Task: estimate the optB88-vdW result for bcc sodium.
Answer: compression modulus 10 GPa
When it is measured, the bulk modulus is 6.8 GPa (experimental value quoted from Kittel's table).

Q: What does vdW-DF give for WMoS₂Se₂ in P6̄m2 ((0001) biaxial strain, ε = +3%)?
A: The calculated bandgap energy is 0.0 eV.
Experimentally, WMoS2Se2 (alloy, P63/mmc) has an optical gap of 1.74 eV (nanostructure, UV-Vis absorbance).